compound  space group  theory  result  lab value
Sr3CrO5  I4cm  r2SCAN+U  computed minimum direct band gap 1.96 eV  -
Ag5Fe3Al2S10  Pm  r²SCAN  computed minimum direct band gap 0.71 eV  -
caesium peroxide  Cmce  HSE  computed minimum direct band gap 3.26 eV  -
lithium zinc thiophosphate  P-42c  HSE  computed minimum direct band gap 4.12 eV  -
ScCrN2  R-3m  r2SCAN+rVV10  computed minimum direct band gap 1.71 eV  -
wurtzite gallium monophosphide  P63mc  HSE  computed minimum direct band gap 2.13 eV; mass density 4.09 g/cm^3; energy above the lowest-energy combination of other phases 10 meV atom⁻¹  GaP (cubic -43m, F-43m): density 4130 kg/m³; GaP (wurtzite, P63mc): band gap 2.13 eV (nanostructure, 4 K)
NaAgSe  P4/nmm  HSEsol  computed minimum direct band gap 0.85 eV; mass density 5.48 g/cm^3; energy above the lowest-energy combination of other phases 6 meV atom⁻¹  -
double perovskite NaLa2TaO6  -  HSE  computed minimum direct band gap 5.86 eV  -
KBaLaI6  Fdd2  r²SCAN  computed minimum direct band gap 3.67 eV  -
boron orthophosphate  Pc  HSE  computed minimum direct band gap 9.38 eV  -
CsVF6  F-43m  r2SCAN+rVV10  computed minimum direct band gap 3.82 eV  -
Ba3ZnS4  I-43m  HSE  computed minimum direct band gap 3.22 eV  -